We ran r2SCAN+rVV10 on Ca3Al2O6 in No. 166 and found that its volume is 13.6 Å³/atom. Experimentally, Ca3Al2O6 (Pm-3m) has a volume of 13.43 Å³/atom (diffraction). We ran r2SCAN+U+rVV10 on AlCrCl6 in C2 and found that its volume is 22.2 Å³/atom. We ran r2SCAN on tetragonal LaSeF and found that its volume is 20.6 Å³/atom. When Ba3Sc4O9 in No. 148 is calculated with HSE06, the volume is 14.3 Å³/atom. We ran r2SCAN on Gd3Sb5O12 in No. 217 and found that its volume is 16.1 Å³/atom. In the lab, it shows a volume of 16.80 Å³/atom (diffraction). We ran r2SCAN+rVV10 on RbIn3S5 in No. 10 and found that its volume is 24.5 Å³/atom. When Ba3In4O9 in No. 155 is calculated with r2SCAN+rVV10, the volume is 15.2 Å³/atom. We ran r2SCAN on delafossite CuAlO2 in No. 166 and found that its volume is 9.9 Å³/atom. In experiments on it, the volume is 10.04 Å³/atom (diffraction). When AuScS2 in R-3m is calculated with r2SCAN, the volume is 22.8 Å³/atom. We ran r2SCAN+rVV10 on InAlSb2 in No. 122 and found that its volume is 31.7 Å³/atom. We ran r2SCAN on HfRh2Au in P4/mmm and found that its volume is 15.8 Å³/atom. We ran HSEsol on Ba2SbCl in R-3m and found that its volume is 38.8 Å³/atom. We ran r2SCAN on Y3RuO6 in R-3 and found that its volume is 13.0 Å³/atom. We ran r2SCAN+D4 on Ti3Se2S4 in No. 156 and found that its volume is 20.4 Å³/atom. We ran r2SCAN+rVV10 on Y7Cu3Te12 in No. 1 and found that its volume is 30.6 Å³/atom. We ran r2SCAN on RbInO2 in R-3m and found that its volume is 15.5 Å³/atom.